Within r2SCAN meta-GGA, half-Heusler DyPtBi is found to have a stiffness matrix element C11 of 162 GPa, a stiffness matrix element C12 of 68.7 GPa and a stiffness matrix element C44 of 47.3 GPa.

Within r2SCAN meta-GGA, La4CoAg2 (C2/m) is found to have a shortest La–Co bond length of 2.52 angstrom and a shortest La–Ag bond length of 3.16 angstrom.

tetragonal Sr₂MgWO₆ was studied in HSE06 hybrid DFT, where its theoretical energy band gap equals 4.5 eV. As measured, it has an optical gap of 3.6 eV (at room temperature, from the onset of optical absorption).

Within r²SCAN+U+rVV10 shifted to the HSE06 gap, At1 Ba1 Mn1 O2 (#63) is found to have a photon energy hν at the 1 per micron onset of direct absorption of 3.34 eV, a theoretical optical absorption onset relative to Eg of 0.12 eV, a photon energy hν at the 10 per micron onset of direct absorption of 4.59 eV, an α at 589 nm (direct transitions only) of 0.00 per μm and an ideal solar cell efficiency η (thickness L = 0.5 μm, direct absorption) of 1.9 %.